DFT results

crystal; space group; system; method; remark; result; observed
MgHgBeS3; P3m1; (11-20) surface, 7.7 Å film; r²SCAN; -; calculated energy band gap 2.3 eV; -
BiInMn2O6; R3; Mg substituting for Mn (site 1 of 2), 1 in 8; r²SCAN; -; "a-axis length 5.402 Å; unit-cell parameter c 13.82 Å; average distance from the dopant site to its 6 nearest neighbors 2.096 Å; change in cell volume per atom -0.886 %"; -
Sc₆AsP₂Sb₃; C2/m; -; GGA-PBEsol; -; bulk elastic modulus 85 GPa; -
V₂Ba₃O₈; R3̄m; titanium at the vanadium position (Ti_V), 1-in-4 replacement; GGA-PBEsol; doubtful: the cells may differ in a second way, such as a distortion that only some of them made, so their differences needn't come from the stated change; "calculated max. energy gap near EF 3.598 eV; calculated ε(lowest unoccupied) − ε(highest occupied) 0.000 eV"; undoped V2Ba3O8 (R-3m): band gap = 3.8 eV (powder, diffuse reflectance)